When W₃MoO₁₂ (tungsten molybdenum oxide) (#65) is calculated with DFT-r2SCAN (remark: doubtful: it includes the strain energy of another functional's geometry), the formation energy per atom is -2.21 eV per atom.
When BiSbSe₃ (#8) is calculated with PBE+D3(BJ), the formation energy per atom is -0.34 eV per atom.
When In₃GaS₄ (indium gallium sulfide) (#121) is calculated with PW91 (remark: doubtful: it includes the strain energy of another functional's geometry), the formation energy per atom is -0.46 eV per atom.
When GaInSb₂ (gallium indium antimonide) (#156) is calculated with PET-OMAD-S (machine-learned potential), the formation energy per atom is -0.08 eV per atom.
We ran DFT-r2SCAN on NaMgBi (P4/nmm) and found that its formation energy per atom is -0.53 eV per atom.
In experiments on ScN (Fm-3m), the formation enthalpy is -75 kcal/mol (298 K). When ScN (P-6m2) is calculated with DFT-PBEsol, the formation energy per atom is -1.55 eV per atom.
Measurements on AgCd (Pm-3m) find a formation enthalpy of -18 kJ/mol. When the Ag-Cd compound AgCd (#227) is calculated with PET-OMat-S (machine-learned potential), the formation energy per atom is -0.04 eV per atom.
When the Ta-Nb-W-Mo compound TaNb₃W₄Mo₄ (#8) is calculated with SevenNet-0 (machine-learned potential), the formation energy per atom is -0.17 eV per atom.
We ran rev-vdW-DF2 on SnReSe4 (P-3m1) and found that its formation energy per atom is -0.10 eV per atom.
When Ga₄PAs₂Sb (#8) is calculated with PET-MAD-S 1.6+D3(BJ) (machine-learned potential), the formation energy per atom is -0.37 eV per atom.
Experimentally, CuTi (P4/nmm) has a formation enthalpy of -19.2 kJ/mol (powder, high-temperature calorimetry). We ran AM05 on B2 CuTi (started as CsCl type) (remark: doubtful: it includes the strain energy of another functional's geometry) and found that its formation energy per atom is -0.02 eV per atom.
We ran PET-MAD-S 1.6+D3(BJ) (machine-learned potential) on HfGeS₃Se (#156) and found that its formation energy per atom is -1.01 eV per atom.
We ran MACE-MPA-0 (machine-learned potential) on MoSeTe (#156) (remark: doubtful: it includes the strain energy of another functional's geometry) and found that its formation energy per atom is -0.46 eV per atom.
When SiGe (#44) is calculated with MACE-MPA-0 (machine-learned potential), the formation energy per atom is 0.02 eV per atom.
When TaZrSi2 (Pmc21) is calculated with MACE-MPA-0 (machine-learned potential), the formation energy per atom is -0.67 eV per atom.
We ran SevenNet-0+D3(BJ) (machine-learned potential) on Rb2PdF6 (Fm-3m) and found that its formation energy per atom is -2.11 eV per atom.
We ran DFT-PBE on Sr₄AlVO₈ (strontium aluminum vanadium oxide) (#12) and found that its formation energy per atom is -2.81 eV per atom.
We ran DFT-PBE on HfSi₃O₈ (#5) (remark: doubtful: it includes the strain energy of another functional's geometry) and found that its formation energy per atom is -2.86 eV per atom.
We ran PBE+U on Mg17Gd2Tc4 (I-42m) and found that its formation energy per atom is 0.12 eV per atom.
When ReSSe (#186) is calculated with PBE+D3(BJ), the formation energy per atom is -0.27 eV per atom.
We ran MACE-MPA-0 (machine-learned potential) on SrMgTi2O6 (I4mm) and found that its formation energy per atom is -3.09 eV per atom.
When HfZrSi₄ (hafnium zirconium silicide) (#13) is calculated with DFT-PBE, the formation energy per atom is -0.55 eV per atom.
When CuSr₂AsO₆ (#225) is calculated with SCAN (remark: doubtful: it includes the strain energy of another functional's geometry), the formation energy per atom is -2.01 eV per atom.
We ran MACE-MPA-0 (machine-learned potential) on Sc₂OSeTe (#8) (remark: doubtful: the cells may differ in a second way, such as a distortion that only some of them made, so their differences needn't come from the stated change) and found that its formation energy per atom is -2.01 eV per atom.